DFT results

compound & space group & case & measured & method & remark & result \\
\hline
Cu3Au-type Rh3Hf & - & ε_biax = -1.2% in the (001) plane & - & r2SCAN meta-GGA & - & lowest optical phonon at the zone centre (negative if imaginary) 131.7 cm⁻¹ \\
CaMn2O4 (calcium manganese oxide) & C2/c & - & CaMn2O4 (orthorhombic, Pbcm): ordered moment = 3.6 μB (for Mn, 4.2 K) & revPBE & - & largest spin moment on one atom 3.072 μB \\
hafnium monosilicide & Cmmm & - & HfSi (Pnma): volume = 16.97 Å³/atom (diffraction) & r2SCAN meta-GGA & - & volume 17.5 Å³/atom \\
anatase (titania) & - & - & electron mass = 1 m_e (anatase, single crystal) & GFN1-xTB (tight binding) & doubtful & electron effective mass 1.04 m_e \\
Ba2CaWS6 & I4/m & - & - & HSE06@PBE & - & computed smallest direct gap 1.403 eV \\
Ti3P2S3 & P-62m & - & - & PET-OMat-S (machine-learned potential) & - & volume 17.0 Å³/atom \\
Zr3Ge2SiN8 & Pm & - & - & mBJ & doubtful & electron effective mass 0.88 m_e \\
HgCdTe2 (mercury cadmium telluride) & P-4m2 & - & - & PET-OMat-S+D3(BJ) (machine-learned potential) & - & formation energy -0.21 eV/atom \\
Cs2AuInBr6 & Fm-3m & at 1.5 GPa & - & DFT (PBE) & - & density of states within about 0.2 eV of the Fermi level 0.143 states/eV per atom \\
Nb5C2N3 & R-3m & +3% biaxial strain in the (10-10) plane, other dimensions held & - & DFT (PBE) & - & mean distance to the nearest neighbour 2.228 Å; shortest distance from C to its first shell of neighbours 2.203 Å; longest distance from C to its first shell of neighbours 2.225 Å \\
Mg3ZnO4 (magnesium zinc oxide) & Pm-3m & ε_biax = -0.8% in the (001) plane & - & DFT (PBE) & - & density 4.348 g/cm³; mean distance to the nearest neighbour 2.119 Å; shortest distance from O to its first shell of neighbours 2.119 Å; longest distance from O to its first shell of neighbours 2.150 Å; strain normal to the (001) plane 0.657 % \\
LiLaIn6 & P4/mmm & +3% uniaxial strain along [110] & - & r2SCAN meta-GGA & doubtful: the k-mesh, or the interpolation on it, may be too coarse; without LO-TO splitting & highest zone-center phonon 216 cm-1 \\
MnZn2Te3 (manganese zinc telluride) & Imm2 & - & - & DFT (PBE) & not the ground state & formation energy -0.34 eV/atom \\
Ba3Mg2Bi3 intermetallic & P-4m2 & under an applied pressure of 1.5 GPa & - & PET-OMat-S (machine-learned potential) & - & volume 37.6 Å³/atom \\
Cd2InVO6 & C2/m & +2% uniaxial strain along [001] & - & HSE06 hybrid DFT & - & computed band gap 2.49 eV \\
YAl3O6 (yttrium aluminum oxide) & Cm & cell parameters taken from ScAl3O6 & - & DFT (PBE) & - & mean distance to the nearest neighbour 1.867 Å; mean distance from the Y site to its 4 nearest neighbours 2.083 Å \\
GeScInTe4 & I-4m2 & - & - & MACE-MPA-0 (machine-learned potential) & - & volume 30.8 Å³/atom \\
rocksalt gallium(III) nitride & - & - & GaN (wurtzite, P63mc): band gap = 3.5 eV & r2SCAN meta-GGA & - & computed smallest direct gap 3.336 eV \\
zincochromite (zinc chromite) & - & (001)-layered antiferromagnetic order & - & PBE+U & - & magnetic moment 0.00 μB/atom \\
Fe2CoPd2Ni3 intermetallic & C2/m & +1.6% biaxial strain in (010), no Poisson relaxation & - & DFT (PBEsol) & - & density of states within about 0.2 eV of the Fermi level 0.762 states/eV per atom; spin polarisation near the Fermi level -63.36 %; largest spin moment on one atom 2.989 μB; energy relative to the unstrained cell 8.691 meV/atom \\
Sn2SeTe & - & sheet & - & HSE06 hybrid DFT & - & ionization potential 4.19 eV \\
anatase-type zirconium oxide & - & -1.5% uniaxial deformation along [001] & unstrained ZrO2 (P21/c): volume = 11.88 Å³/atom (diffraction) & WC & - & volume 14.1 Å³/atom \\
Fe4Co3Pd intermetallic & Im-3m & under +1.2% shear between [001] and [110] & - & DFT-LDA & - & mean distance to the nearest neighbour 2.432 Å; shortest distance from Pd to its first shell of neighbours 2.432 Å; longest distance from Pd to its first shell of neighbours 2.460 Å \\
W2MoSi6 (tungsten molybdenum silicide) & C222 & - & - & DFT (PBEsol) & - & lattice constant a 4.580 Å; lattice constant b 7.941 Å; lattice constant c 6.597 Å; density 8.751 g/cm³; mean distance to the nearest neighbour 2.558 Å; shortest distance from Si to its first shell of neighbours 2.551 Å \\
hafnium dioxide & Pca2_1 & - & HfO2 (phase not stated): smallest direct gap = 5.9 eV & HSE06@PBE & - & computed smallest direct gap 6.551 eV \\
ScGaN2 (scandium gallium nitride) & P4/mmm & +0.8% uniaxial deformation along [110] & - & HSE03 & - & computed band gap 0.26 eV \\
PtTiSiGe & Pmn2_1 & +3% strain along the [100] axis, no transverse cell relaxation & - & r2SCAN meta-GGA & - & energy relative to the unstrained cell 8.797 meV/atom; uniaxial stress, positive in tension 5.932 GPa \\
CaNSe3 & R-3 & - & - & PBE+D3(BJ) & - & formation energy -0.29 eV/atom \\
tin(IV) selenide & - & freestanding sheet, cell parameters taken from ZrSe2 & - & optB88-vdW & - & lowest optical phonon at the zone centre (negative if imaginary) 110.9 cm⁻¹ \\
Ba2ZrTiO6 & Pmm2 & - & - & DFT (PBE) & - & computed smallest direct gap 2.760 eV \\
TiHf2Se4Te2 & P3m1 & +2.4% biaxial strain in (0001), no Poisson relaxation & - & rev-vdW-DF2 & - & energy relative to the unstrained cell 10.41 meV/atom; mean in-plane stress, positive in tension 2.630 GPa \\
rhombohedral BFO & R3c & under an applied pressure of 8 GPa & BiFeO3 (perovskite): saturation moment per atom = 0.01 μB (in a saturating field, 5 K, weak ferromagnetism of canted antiferromagnet, epitaxial film, SQUID magnetometry) & SCAN & - & magnetic moment 0.00 μB/atom \\